Computed values

## V<sub>4</sub>CuGa [Cmmm]
HISS results
density of states within about 0.2 eV of the Fermi energy: 0.673 states/eV per atom

## Hf<sub>2</sub>Al [I4/mcm], same cell size and shape as Hf<sub>2</sub>Si
PBEsol results
density of states within about 0.2 eV of the Fermi energy: 0.966 states/eV per atom

## MgPdGa [I4mm]
LDA results
density of states within about 0.2 eV of the Fermi energy: 0.276 states/eV per atom
avg. Fermi velocity v<sub>F</sub>: 8.658 10⁵ m/s

## β-WB [Cmcm], under uniaxial strain of +1% in the [001] direction, other dimensions fixed
PBEsol results
density of states within about 0.2 eV of the Fermi energy: 0.395 states/eV per atom
avg. Fermi velocity v<sub>F</sub>: 6.664 10⁵ m/s
strain-induced change in total energy: 1.801 meV per atom
uniaxial stress (tension positive): 5.529 GPa

## Co<sub>2</sub>B [I4/mcm], (001)-plane biaxial strain: +1.6%
r2SCAN results
density of states within about 0.2 eV of the Fermi energy: 0.574 states/eV per atom
spin polarisation of the electronic states near the Fermi level: -63.22 %
largest single-site spin moment (m<sub>max</sub>): 1.466 μB
strain-induced change in total energy: 6.472 meV per atom
average in-plane stress (tensile positive): 6.995 GPa
lab value: unstrained Co2B (tetragonal I4/mcm): ordered moment = 0.76 μB (for Co, magnetization)

## Ta<sub>3</sub>NbW<sub>4</sub> [P4/mmm]
vdW-DF3-opt1 results
density of states within about 0.2 eV of the Fermi energy: 0.681 states/eV per atom

## Mg<sub>3</sub>Sc<sub>4</sub>Ir [P4/mmm]
r2SCAN results
remark: doubtful: the average over energy may be far from the value at the Fermi level itself, and can even change the other way
density of states within about 0.2 eV of the Fermi energy: 0.720 states/eV per atom

## Mg<sub>2</sub>ScSn [P4/mmm], under an applied pressure of 4 GPa
LAK results
density of states within about 0.2 eV of the Fermi energy: 0.323 states/eV per atom
avg. Fermi velocity v<sub>F</sub>: 7.298 10⁵ m/s

## Sc<sub>2</sub>PdAg [Fm-3m]
r2SCAN results
density of states within about 0.2 eV of the Fermi energy: 0.711 states/eV per atom
avg. Fermi velocity v<sub>F</sub>: 5.341 10⁵ m/s

## TaZnGaGe [I-4m2]
HSE06 results
density of states within about 0.2 eV of the Fermi energy: 0.303 states/eV per atom
avg. Fermi velocity v<sub>F</sub>: 4.712 10⁵ m/s
polycrystalline shear modulus in the Voigt-Reuss-Hill approximation: 81.60 GPa
VRH-averaged elastic modulus E: 204.9 GPa
elastic stiffness coefficient c<sub>11</sub>: 245.4 GPa
elastic stiffness coefficient c<sub>12</sub>: 136.1 GPa

## NiAlSb [F-43m]
PBEsol results
density of states within about 0.2 eV of the Fermi energy: 0.286 states/eV per atom
avg. Fermi velocity v<sub>F</sub>: 6.957 10⁵ m/s

## PdPtH<sub>6</sub> [R-3]
HSE06 results
density of states within about 0.2 eV of the Fermi energy: 0.108 states/eV per atom

## CsKIn<sub>2</sub>Pb<sub>2</sub> [P4mm], +1.12% shear, axes [100] and [001]
SOGGA results
remark: doubtful
density of states within about 0.2 eV of the Fermi energy: 0.163 states/eV per atom

## Zr2Ir3Cd2 [R-3m], +2.4% uniaxial strain along [1-100]
r2SCAN+SOC results
density of states within about 0.2 eV of the Fermi energy: 0.466 states/eV per atom

## MoSTe [C2/m], same cell size and shape as HfSTe
r2SCAN results
density of states within about 0.2 eV of the Fermi energy: 0.745 states/eV per atom
spin polarisation of the electronic states near the Fermi level: 84.34 %
largest single-site spin moment (m<sub>max</sub>): 1.952 μB

## In<sub>4</sub>GeS<sub>3</sub> [I4/mmm], +1% uniaxial deformation along [100]
PBEsol results
density of states within about 0.2 eV of the Fermi energy: 0.255 states/eV per atom
strain-induced change in total energy: 0.550 meV per atom
uniaxial stress (tension positive): 0.861 GPa

## TiMo3 [Fm-3m]
r2SCAN results
density of states within about 0.2 eV of the Fermi energy: 0.783 states/eV per atom
avg. Fermi velocity v<sub>F</sub>: 5.690 10⁵ m/s
polycrystalline shear modulus in the Voigt-Reuss-Hill approximation: 66.20 GPa
VRH-averaged elastic modulus E: 181.2 GPa
elastic stiffness coefficient c<sub>11</sub>: 372.6 GPa
elastic stiffness coefficient c<sub>12</sub>: 159.0 GPa

## W<sub>2</sub>NbSi<sub>6</sub> [Fmmm]
r2SCAN results
density of states within about 0.2 eV of the Fermi energy: 0.256 states/eV per atom

## YHfIr2 [P4/mmm]
MS1 results
density of states within about 0.2 eV of the Fermi energy: 0.611 states/eV per atom
avg. Fermi velocity v<sub>F</sub>: 3.752 10⁵ m/s

## Hf<sub>4</sub>AlB<sub>2</sub>Te [P-6m2], same cell size and shape as Hf<sub>4</sub>AlC<sub>2</sub>Te
LDA results
density of states within about 0.2 eV of the Fermi energy: 0.554 states/eV per atom

## Nb3Pd2 [I4/mmm]
optB88-vdW results
density of states within about 0.2 eV of the Fermi energy: 0.760 states/eV per atom

## FeCo2Ga [Fm-3m], +0.75% uniaxial strain along [111]
PBEsol results
density of states within about 0.2 eV of the Fermi energy: 0.288 states/eV per atom
avg. Fermi velocity v<sub>F</sub>: 5.893 10⁵ m/s
spin polarisation of the electronic states near the Fermi level: 51.93 %
largest single-site spin moment (m<sub>max</sub>): 2.767 μB
strain-induced change in total energy: 0.695 meV per atom
uniaxial stress (tension positive): 2.623 GPa

## Ta<sub>2</sub>Ti<sub>4</sub>CN<sub>2</sub> [C2]
PBEsol results
density of states within about 0.2 eV of the Fermi energy: 0.692 states/eV per atom
polycrystalline shear modulus in the Voigt-Reuss-Hill approximation: 119.5 GPa
VRH-averaged elastic modulus E: 306.4 GPa
Poisson's ratio (Hill): 0.282
longitudinal sound velocity v<sub>l</sub> (polycrystalline): 6.706 km/s
polycrystalline shear wave velocity: 3.697 km/s

## InPbTe [R-3m]
r2SCAN+rVV10 results
density of states within about 0.2 eV of the Fermi energy: 0.163 states/eV per atom